compound	space group	system	functional	remark	result	measured
Mn2Sn3O8	#12	(110) facet, 10.5 Å slab	HSE12s	-	largest atomic spin magnetic moment 4.410 Bohr magnetons	-
CsRbHOCl	#8	(010) facet, 12.9 Å slab	N12	-	VBM depth below vacuum 3.40 eV	-
YAuAgAl	#216	(110) facet, 7.1 Å slab	DFT (r2SCAN)	-	D(E) averaged from about 0.2 eV below to about 0.2 eV above EF 0.673 states/eV per atom	-
NaBaAgSnSe4	I-4	(100) surface, 3.7 Å film	mBEEF	-	VBM depth below vacuum 6.19 eV	-
CsCl-type VRu	-	germanium at the vanadium position, substitution level 1/16	PET-OMat-S (machine-learned potential)	-	energy of substitution -0.89 eV	-
InGaAl2N4	P3m1	neutral Al-on-Ga antisite (site 1 of 2), 48-atom cell, from the pure elements	r2SCAN+rVV10	-	formation energy -1.87 eV	-
K6O2ClBr	Cmmm	neutral Li interstitial, 30-atom cell	DFT (r2SCAN)	-	largest atomic shift in the host crystal 1.958 Å	-
ordered Si0.5Sn0.5	#82	cobalt at the silicon position (next to 4 Si), substitution level 1/15	DFT (r2SCAN)	-	energy of substitution 1.45 eV	-
ruthenium(III) iodide	#193	neutral interstitial iodine, calculated in a cell of 24 atoms	vdW-DF-cx	doubtful: the cells may differ in a second way, such as a distortion that only some of them made, so their differences needn't come from the stated change	D(E) averaged from about 0.4 eV below to about 0.4 eV above EF 0.610 states/eV per atom	-
TiNiGeSi	#31	(100) facet, 3.8 Å slab	MS1	doubtful: it includes the strain energy of another functional's geometry	E_surf 1.37 J m⁻²	-
Sc5GeS4	I4/m	-	PET-OMat-S (machine-learned potential)	-	E_f -1.68 eV/atom	-
IrCo3Te8	#12	atomically thin sheet, 1L	DFT (r2SCAN)	doubtful	E_vac − EF 5.11 eV	-
WRhPtNi	#119	(100) facet, 3.8 Å slab	DFT (r2SCAN)	-	E_vac − EF 5.18 eV	-
LiZnCl3	#12	atomically thin sheet, 2-layer slab	optPBE-vdW	-	calculated band gap 4.55 eV	-
ScBi3S6	#11	(001) facet, 11.0 Å slab	optPBE-vdW	doubtful: it includes the strain energy of another functional's geometry	E_surf 0.38 J m⁻²	-
Rb2ZrCl4Br2	#12	(010) facet, 3.6 Å slab	optPBE-vdW	-	calculated smallest valence-to-conduction band gap at the same k-point 3.322 eV	bulk Rb2ZrCl4Br2 (alloy, Fm-3m): optical gap = 3.78 eV (optical band gap)
YIr6Ge3Si	#187	neutral iridium-site vacancy (12-fold site), 33-site supercell, all Δμ = 0 relative to the elemental phases	DFT (LDA)	doubtful: it includes the strain energy of another functional's geometry	formation energy 1.40 eV	-
Hf3Pd2NiGaAl2	-	(010) film, about 12 Å thick ({10-10} on the underlying hexagonal axes), with Au for the outermost Pd	DFT (PBEsol)	-	E_vac − EF 4.25 eV	-
Fe8Ni	#139	(100) facet, 8.4 Å slab	EAM (force field)	-	E_surf 1.77 J m⁻²	-
ScRu2Bi	-	(110) slab, film thickness ~9 Å	hybrid DFT (HSE06)	doubtful	D(E) averaged from about 0.2 eV below to about 0.2 eV above EF 0.282 states/eV per atom	-
LuSc2CuO6	#2	-	hybrid DFT (HSE06)	-	average distance from Sc to its 6 nearest neighbors 2.183 Å	-
ordered Cu2NiSi0.5Ge0.5O5	#8	-	DFT (PBEsol)	doubtful	E_f -1.10 eV/atom	-
ordered Cd0.75Zn0.25S0.75Te0.25	#156	(11-20) facet, 8.3 Å slab	hybrid DFT (HSE06)	-	E_surf 0.18 J m⁻²	-
PtSeS	P3m1	-	rMS-RPBEl	doubtful: it includes the strain energy of another functional's geometry	mixing enthalpy with respect to P-3m1 PtSe2 and P-3m1 PtS2 14.43 meV per atom	-
Ca2La2Pd2CuAg	#8	-	MS0	-	D(E) averaged from about 0.4 eV below to about 0.4 eV above EF 0.646 states/eV per atom	-
BiSF	#62	atomically thin sheet, 1L	DFT (LDA)	-	calculated band gap 1.85 eV	-
La4CuZn	P4/mmm	(110) surface, 10.5 Å film	vdW-DF3-opt1	-	E_vac − EF 3.06 eV	-
K2SnSeTe	#2	neutral antisite tin on the selenium sublattice, calculated in a cell of 30 atoms	hybrid DFT (HSE06)	-	calculated maximum bandgap in the neighbourhood of the Fermi energy 0.828 eV; calculated highest occupied to lowest unoccupied eigenvalue gap 0.828 eV	-
CaMgAl	#189	-	DFT (r2SCAN)	-	cell volume per atom 25.7 Å^3/atom	-
K6H4ClF	C2/m	-	r2SCAN+D4	doubtful: it includes the strain energy of another functional's geometry	mixing enthalpy with respect to P-3m1 K3H2F and P-3m1 K3H2Cl 14.83 meV per atom	-
VCr	#74	-	MACE-MPA-0 (machine-learned potential)	-	cell volume per atom 12.4 Å^3/atom	-
Nb4Cr4CN3	Amm2	neutral Cr-on-Nb antisite (next to 5 N), 24-atom cell	DFT (r2SCAN)	doubtful: the cells may be in different spin or electronic states, so their differences needn't come from the stated change	D(E) averaged from about 0.4 eV below to about 0.4 eV above EF 0.368 states/eV per atom	-